CsGeSbBr6 [P312] | r²SCAN+D3(BJ) | mean atomic volume: 40.2 Å^3/atom
MoGeSi [I4mm] | HISS | mean atomic volume: 13.8 Å^3/atom
Sc2S [P-3m1] | r2SCAN | mean atomic volume: 20.8 Å^3/atom
NaAgC2 [P4/mmm] | r2SCAN | mean atomic volume: 18.3 Å^3/atom
MgAl2Se4 [R-3m] | rev-vdW-DF2 | mean atomic volume: 24.3 Å^3/atom
LaYV2O8 [I-4m2] | PBEsol | mean atomic volume: 14.0 Å^3/atom
SrAgAl2Si [Imm2] | PET-OMat-S (machine-learned potential) | mean atomic volume: 21.0 Å^3/atom
γ′-Ni3Al [Pm-3m] | LDA | mean atomic volume: 10.5 Å^3/atom
ScAlN2 [P4/nmm] | HSE06 | mean atomic volume: 9.9 Å^3/atom
ReFe2Ni [P4/mmm], at p = 2.5 GPa | r2SCAN | mean atomic volume: 11.8 Å^3/atom
MgPtCuPb [F-43m] | PET-OMAD-S (machine-learned potential) | mean atomic volume: 17.4 Å^3/atom
NiNbAl2 [P4/mmm] | MS1 | mean atomic volume: 14.3 Å^3/atom
MgSi [P21/m] | PET-OMat-S (machine-learned potential) | mean atomic volume: 19.1 Å^3/atom
cubic TiAl3 | LDA | mean atomic volume: 14.9 Å^3/atom
BaInGa2Ge [Imm2] | r2SCAN | mean atomic volume: 24.7 Å^3/atom
CsRbCd2P2 [P4mm], +0.8% (001) biaxial strain | LDA | mean atomic volume: 26.8 Å^3/atom
CsRbAu2Cl2F4 [Cm] | r2SCAN | mean atomic volume: 25.6 Å^3/atom
rock-salt CdS, +3% [001] uniaxial strain | r2SCAN | mean atomic volume: 20.6 Å^3/atom [observed: unstrained CdS (F-43m): volume = 24.81 Å³/atom (diffraction)]
SnPbSe4O12 [P-1] | PBEsol | mean atomic volume: 15.7 Å^3/atom
SrIn2P2 [R-3m] | HSE06 | mean atomic volume: 26.3 Å^3/atom [observed: SrIn2P2 (P63/mmc): volume = 25.86 Å³/atom (90 K, diffraction)]
Ba2Sc2O5 [P4/mmm], at 6 GPa | r2SCAN | mean atomic volume: 15.0 Å^3/atom
SnPtO4 [Fdd2] | r2SCAN | mean atomic volume: 11.5 Å^3/atom
TaRhAuMn [I-4m2] | MACE-MPA-0 (machine-learned potential) | mean atomic volume: 15.7 Å^3/atom
SnSiO4 [I-4], at p = 5 GPa | CHGNet 0.3.0+D3(BJ) (machine-learned potential) (remark: doubtful: it relaxed to a cell whose proportions differ from the given one's by over 8%) | mean atomic volume: 12.8 Å^3/atom
Zr2Sn [I4/mcm] | PBEsol | mean atomic volume: 22.2 Å^3/atom
ScGa4AlP6 [P3m1] | HSE06 | mean atomic volume: 21.3 Å^3/atom
LaScAu2Ga2 [C2/m] | PET-MAD-S 1.6 (machine-learned potential) | mean atomic volume: 21.1 Å^3/atom
Sc3W2Se [Immm] | r2SCAN | mean atomic volume: 19.8 Å^3/atom
Zn7S4TeSe2 [Cm] | PBEsol | mean atomic volume: 21.2 Å^3/atom
BaSrLaRuO6 [R3] | HSE06 (remark: not the ground state) | mean atomic volume: 15.1 Å^3/atom
NiAs-type NbS | HSE06 | mean atomic volume: 15.2 Å^3/atom [observed: volume = 15.42 Å³/atom (diffraction)]
Ni2CuAl [I-4m2] | BEEF-vdW | mean atomic volume: 11.9 Å^3/atom